[r²SCAN] Y₂Sc₂AlInN₆ (space group P2/m, #10): formation enthalpy = -1.48 eV per atom
[GGA-PBEsol] Sr2VSnS6 (space group P-3m1), at 1.5 GPa: cell volume per atom = 21.2 Å^3/atom
[GGA-PBEsol] Heusler TmCu₂In: a-axis length = 6.528 angstrom, ρ = 9.810 g cm⁻³, mean nearest-neighbor separation = 2.827 angstrom; vs experimental value: a = 6.539 Å (MnCu2Al type)
[MACE-MPA-0 (machine-learned potential)] Ba₂SrTi₃O₉ (space group Cmmm, #65), +2% isotropic strain within the (001) plane: cell volume per atom = 13.2 Å^3/atom
[PET-OMat-S (machine-learned potential)] A15 trichromium silicide: cell volume per atom = 11.5 Å^3/atom; vs experimental value: volume = 11.81 Å³/atom (diffraction)
[LDA] ordered In₀.₈Ga₀.₂Bi (space group I4̄m2, #119): formation enthalpy = 0.02 eV per atom
[GGA-PBE] ScMnNiGa₂ (space group P4/nmm, #129): cell volume per atom = 15.8 Å^3/atom
[GGA-PBEsol] GaSc₂BN₄ (space group Pm, #6): directionally averaged hole effective mass (harmonic mean) = 1.151 mₑ
[SevenNet-l3i5 (machine-learned potential)] SrCaRu₂O₆ (space group I4̄2m, #121), +1% isotropic strain within the (001) plane: strain energy per atom = 1.543 meV per atom, average in-plane normal stress (+ tensile, − compressive) = 2.051 GPa
[rigid-ion Morse (force field)] MnZrO3 (space group R-3): cell volume per atom = 12.7 Å^3/atom
[MACE-MPA-0 (machine-learned potential)] MnFe₅Ni₆ (space group P4/mmm, #123): cell volume per atom = 11.4 Å^3/atom
[LDA] wurtzite AlAs (space group P63mc): cell volume per atom = 22.3 Å^3/atom; vs experimental value: AlAs (F-43m): volume = 22.67 Å³/atom (diffraction)
[r²SCAN] ordered GaTe₀.₅S₀.₅ (space group R3̄m, #166), +1% isotropic strain within the (101̄0) plane: near-Fermi-level density of states (DOS, window half-width ≈ 0.2 eV) = 0.431 states/eV per atom, average v_F = 8.255 10⁵ m/s, strain energy per atom = 1.330 meV per atom, average in-plane normal stress (+ tensile, − compressive) = 0.884 GPa
[MS2] Ge₂SnTiO₆ (space group P4/mmm, #123) (remark: doubtful: it includes the strain energy of another functional's geometry): formation enthalpy = -1.64 eV per atom
[r²SCAN] WSSe, isolated sheet, biaxially strained in plane by -0.8% (remark: without LO-TO splitting): highest optical phonon frequency at Γ = 422 1/cm
[GGA-PBEsol] skutterudite rhodium triantimonide (remark: doubtful: it includes the strain energy of another functional's geometry): formation enthalpy = -0.40 eV per atom; vs experimental value: formation enthalpy = -140 kJ/mol (give or take 0.022, by direct synthesis calorimetry)
[r²SCAN] YNbCoPd (space group Amm2, #38), 6 GPa: near-Fermi-level density of states (DOS, window half-width ≈ 0.2 eV) = 0.687 states/eV per atom, average v_F = 3.332 10⁵ m/s
[PBE+D3] AgLiCl₂ (space group R3̄m, #166), [0001] axis strained uniaxially by +1%: computed direct gap E_g,dir = 3.073 eV
[GGA-PBE] Sr₂TiNbO₆ (space group P4/mmm, #123), in the Sr₂HfNbO₆ lattice: computed energy band gap = 0.00 eV
[LDA] Sc3V3Tl2C2 (space group P-4m2), +1% biaxial strain in the (110) plane, other dimensions held: magnetization M = 0.29 Bohr magnetons per atom
[PET-OMAD-S (machine-learned potential)] Pb₆Hg₂S₃Se₅ (space group Pm, #6): wavenumber of the lowest-lying optical phonon at the Brillouin zone centre (negative if imaginary) = 14.19 1/cm
[PET-MAD-S 1.6 (machine-learned potential)] ordered Si₀.₅Ge₀.₅ (space group Ama2, #40), [100] axis strained uniaxially by -1.6%: cell volume per atom = 21.2 Å^3/atom
[revPBE] antiperovskite Co₃ZnN (remark: doubtful: it includes the strain energy of another functional's geometry): formation enthalpy = -0.13 eV per atom
[r²SCAN] ordered Ge₀.₅Si₀.₅O₂ (space group P4̄2₁m, #113), 2.5 GPa: electron band mass = 0.38 mₑ